{"compound": "K3Mn2F7", "space_group": "I4/mmm", "method": "HSE", "ion-clamped dielectric constant": 2.07, "refraction index": 1.44, "n_max − n_min": 0.006, "optical reflectivity at photon energies below Eg": 0.032, "optical polarizability [Å³ per formula unit]": 11.9}
{"compound": "tetragonal Cu2GaAlSe4", "space_group": "I-42m", "method": "HSE", "ion-clamped dielectric constant": 7.00, "refraction index": 2.65, "n_max − n_min": 0.055, "optical reflectivity at photon energies below Eg": 0.204, "optical polarizability [Å³ per formula unit]": 27.6, "experimental value": "CuAl0.5Ga0.5Se2 (alloy, I-42d): electronic permittivity = 5.44 (single crystal, along c, from reflectivity at 3000-4000 cm-1, infrared reflectivity)"}
{"compound": "orthorhombic Ba2MgSb2", "space_group": "Cmc21", "method": "HSE", "ion-clamped dielectric constant": 8.53, "refraction index": 2.92, "n_max − n_min": 0.108, "optical reflectivity at photon energies below Eg": 0.240, "optical polarizability [Å³ per formula unit]": 32.5}
{"compound": "monoclinic CuC4N2H4Cl2", "space_group": "C2/m", "method": "HSE", "ion-clamped dielectric constant": 3.41, "refraction index": 1.85, "n_max − n_min": 0.213, "optical reflectivity at photon energies below Eg": 0.088, "optical polarizability [Å³ per formula unit]": 15.5}
{"compound": "FeVMoO7", "space_group": "P-1", "method": "HSE", "ion-clamped dielectric constant": 4.00, "refraction index": 2.00, "n_max − n_min": 0.141, "optical reflectivity at photon energies below Eg": 0.111, "optical polarizability [Å³ per formula unit]": 17.2}
{"compound": "tetragonal Ba2CuTeO6", "space_group": "I4/mmm", "method": "HSE", "ion-clamped dielectric constant": 4.20, "refraction index": 2.05, "n_max − n_min": 0.104, "optical reflectivity at photon energies below Eg": 0.119, "optical polarizability [Å³ per formula unit]": 16.8}
{"compound": "cubic ZnRh2O4", "space_group": "Fd-3m", "method": "r²SCAN", "ion-clamped dielectric constant": 7.19, "lattice contribution to the permittivity ε_latt": 3.84, "refraction index": 2.68, "n_max − n_min": 0.000, "optical reflectivity at photon energies below Eg": 0.209, "optical polarizability [Å³ per formula unit]": 12.4}
{"compound": "trigonal NiMn2O8", "space_group": "P-3", "method": "HSE", "ion-clamped dielectric constant": 4.31, "refraction index": 2.08, "n_max − n_min": 0.116, "optical reflectivity at photon energies below Eg": 0.122, "optical polarizability [Å³ per formula unit]": 17.9}
{"compound": "orthorhombic Bi2TiO5", "space_group": "Cmc21", "method": "HSE", "ion-clamped dielectric constant": 4.81, "refraction index": 2.19, "n_max − n_min": 0.010, "optical reflectivity at photon energies below Eg": 0.140, "optical polarizability [Å³ per formula unit]": 16.6}
{"compound": "monoclinic GeO2N", "space_group": "Pm", "method": "HSE", "ion-clamped dielectric constant": 2.50, "refraction index": 1.58, "n_max − n_min": 0.138, "optical reflectivity at photon energies below Eg": 0.051, "optical polarizability [Å³ per formula unit]": 4.52}
{"compound": "C8H8Cl2CoN2S2", "space_group": "C2/c", "method": "r2SCAN+rVV10 and HSE06", "ion-clamped dielectric constant": 3.51, "lattice contribution to the permittivity ε_latt": 1.30, "refraction index": 1.87, "n_max − n_min": 0.518, "optical reflectivity at photon energies below Eg": 0.092, "optical polarizability [Å³ per formula unit]": 30.7}
{"compound": "BaPd(PO4)2", "space_group": "C2/m", "method": "r²SCAN", "ion-clamped dielectric constant": 4.14, "lattice contribution to the permittivity ε_latt": 5.78, "refraction index": 2.04, "n_max − n_min": 0.236, "optical reflectivity at photon energies below Eg": 0.116, "optical polarizability [Å³ per formula unit]": 19.7}
{"compound": "Al2CO", "space_group": "R-3m", "method": "HSE", "ion-clamped dielectric constant": 5.27, "refraction index": 2.30, "n_max − n_min": 0.129, "optical reflectivity at photon energies below Eg": 0.155, "optical polarizability [Å³ per formula unit]": 5.56, "experimental value": "Al2CO (hexagonal, P63mc): refractive index = 2.11 (at 589 nm, in the basal plane)"}
{"compound": "tetragonal Ba4P2Se", "space_group": "I41/amd", "method": "HSE", "ion-clamped dielectric constant": 5.89, "refraction index": 2.43, "n_max − n_min": 0.121, "optical reflectivity at photon energies below Eg": 0.173, "optical polarizability [Å³ per formula unit]": 40.0}
{"compound": "orthorhombic KFeCl3", "space_group": "Pnma", "method": "HSE", "ion-clamped dielectric constant": 2.93, "refraction index": 1.71, "n_max − n_min": 0.043, "optical reflectivity at photon energies below Eg": 0.069, "optical polarizability [Å³ per formula unit]": 11.2}
{"compound": "monoclinic Mn2VO3(PO4)", "space_group": "Cm", "method": "HSE", "ion-clamped dielectric constant": 3.95, "refraction index": 1.99, "n_max − n_min": 0.083, "optical reflectivity at photon energies below Eg": 0.109, "optical polarizability [Å³ per formula unit]": 15.7}
{"compound": "rhombohedral CuAl2Cr3Se8", "space_group": "R3m", "method": "r2SCAN and PBEsol+U", "ion-clamped dielectric constant": 12.2, "lattice contribution to the permittivity ε_latt": 2.67, "refraction index": 3.49, "n_max − n_min": 0.003, "optical reflectivity at photon energies below Eg": 0.307, "optical polarizability [Å³ per formula unit]": 54.4}
{"compound": "rhombohedral AuGaO2", "space_group": "R-3m", "method": "r²SCAN", "ion-clamped dielectric constant": 7.34, "lattice contribution to the permittivity ε_latt": 4.61, "refraction index": 2.71, "n_max − n_min": 0.486, "optical reflectivity at photon energies below Eg": 0.212, "optical polarizability [Å³ per formula unit]": 7.80}
{"compound": "monoclinic Ta3SBr7", "space_group": "Cm", "method": "HSE", "ion-clamped dielectric constant": 5.57, "refraction index": 2.36, "n_max − n_min": 0.456, "optical reflectivity at photon energies below Eg": 0.164, "optical polarizability [Å³ per formula unit]": 39.6}
{"compound": "vacancy-ordered double perovskite Cs2PtBr6", "method": "r2SCAN and r2SCAN+rVV10", "ion-clamped dielectric constant": 3.84, "lattice contribution to the permittivity ε_latt": 1.78, "refraction index": 1.96, "n_max − n_min": 0.000, "optical reflectivity at photon energies below Eg": 0.105, "optical polarizability [Å³ per formula unit]": 34.4, "experimental value": "refractive index = 1.972 (powder, at 589 nm, grain immersion in white light)"}
{"compound": "monoclinic BiAsN", "space_group": "Cm", "method": "r2SCAN and r2SCAN+rVV10", "ion-clamped dielectric constant": 10.1, "lattice contribution to the permittivity ε_latt": 0.38, "refraction index": 3.17, "n_max − n_min": 1.541, "optical reflectivity at photon energies below Eg": 0.271, "optical polarizability [Å³ per formula unit]": 15.6}
{"compound": "Bi12CoO20", "space_group": "I23", "method": "r2SCAN+U and HSE06", "ion-clamped dielectric constant": 5.73, "lattice contribution to the permittivity ε_latt": 39.9, "refraction index": 2.39, "n_max − n_min": 0.000, "optical reflectivity at photon energies below Eg": 0.169, "optical polarizability [Å³ per formula unit]": 77.3}
{"compound": "orthorhombic La4SeS5", "space_group": "Immm", "method": "HSE", "ion-clamped dielectric constant": 5.65, "refraction index": 2.38, "n_max − n_min": 0.012, "optical reflectivity at photon energies below Eg": 0.166, "optical polarizability [Å³ per formula unit]": 41.8}
{"compound": "RbTmO2", "space_group": "R-3m", "method": "r²SCAN", "ion-clamped dielectric constant": 3.44, "lattice contribution to the permittivity ε_latt": 10.4, "refraction index": 1.85, "n_max − n_min": 0.087, "optical reflectivity at photon energies below Eg": 0.090, "optical polarizability [Å³ per formula unit]": 7.00}
{"compound": "Ba2Ta6O15(TeO3)2", "space_group": "C2/m", "method": "HSE", "ion-clamped dielectric constant": 4.13, "refraction index": 2.03, "n_max − n_min": 0.114, "optical reflectivity at photon energies below Eg": 0.116, "optical polarizability [Å³ per formula unit]": 55.5}
{"compound": "orthorhombic Sr3CaCu4O8", "space_group": "Pmmm", "method": "HSE", "ion-clamped dielectric constant": 4.95, "refraction index": 2.23, "n_max − n_min": 0.458, "optical reflectivity at photon energies below Eg": 0.144, "optical polarizability [Å³ per formula unit]": 27.8}
{"compound": "triclinic SrVMoO6", "space_group": "P1", "method": "HSE", "ion-clamped dielectric constant": 4.14, "refraction index": 2.03, "n_max − n_min": 0.419, "optical reflectivity at photon energies below Eg": 0.116, "optical polarizability [Å³ per formula unit]": 14.9}
{"compound": "monoclinic NaBaP3O6N3H3", "space_group": "C2/m", "method": "r²SCAN", "ion-clamped dielectric constant": 2.71, "lattice contribution to the permittivity ε_latt": 4.50, "refraction index": 1.65, "n_max − n_min": 0.036, "optical reflectivity at photon energies below Eg": 0.060, "optical polarizability [Å³ per formula unit]": 17.4}
{"compound": "low-temperature argyrodite Li6AsS5I", "method": "HSE", "ion-clamped dielectric constant": 3.89, "refraction index": 1.97, "n_max − n_min": 0.020, "optical reflectivity at photon energies below Eg": 0.107, "optical polarizability [Å³ per formula unit]": 31.5}
{"compound": "orthorhombic KNaGeF6", "space_group": "Pnma", "method": "r²SCAN", "remark": "has imaginary modes", "ion-clamped dielectric constant": 1.89, "refraction index": 1.38, "n_max − n_min": 0.009, "optical reflectivity at photon energies below Eg": 0.025, "optical polarizability [Å³ per formula unit]": 7.02, "max. polar LO freq. [cm^-1]": 663}
{"compound": "rhombohedral La4Ge3S12", "space_group": "R3c", "method": "r²SCAN", "ion-clamped dielectric constant": 6.42, "lattice contribution to the permittivity ε_latt": 16.2, "refraction index": 2.53, "n_max − n_min": 0.009, "optical reflectivity at photon energies below Eg": 0.188, "optical polarizability [Å³ per formula unit]": 69.4}
{"compound": "Al2SnO(BO3)2", "space_group": "R32", "method": "HSE", "ion-clamped dielectric constant": 2.79, "refraction index": 1.67, "n_max − n_min": 0.126, "optical reflectivity at photon energies below Eg": 0.063, "optical polarizability [Å³ per formula unit]": 14.9}